Ba3PtPd8 [R-3m] by r2SCAN => mean atomic volume 20.4 Å3/atom
ordered Ca₃Sn₀.₅Ge₀.₅O [Pmma, #51], periodic 2/2 multilayer by r2SCAN => mean atomic volume 21.7 Å3/atom
intermetallic FeMoCoPt [P4/mmm, #123], periodic 2/2 multilayer by PET-OMat-S (machine-learned potential) => mean atomic volume 13.5 Å3/atom
TiRhCu2Ni2 [Imm2], 1 + 1 superlattice by HSE06 => mean atomic volume 12.2 Å3/atom
ordered HgSe₀.₅S₀.₅ [P-4m2, #115], periodic 2/2 multilayer by Stillinger-Weber (force field) => mean atomic volume 26.6 Å3/atom
intermetallic SrCaAgMg [Pm, #6], periodic 1/1 multilayer by r2SCAN => mean atomic volume 32.7 Å3/atom
ordered LaCuZn₂Si₀.₅Ge₀.₅ [Pmm2, #25], periodic 1/1 multilayer by r2SCAN => mean atomic volume 18.4 Å3/atom
manganese cobalt silicide MnCoSi [Pnma, #62] by PBEsol => mean atomic volume 11.4 Å3/atom; vs expt.: volume 12.27 Å³/atom (diffraction)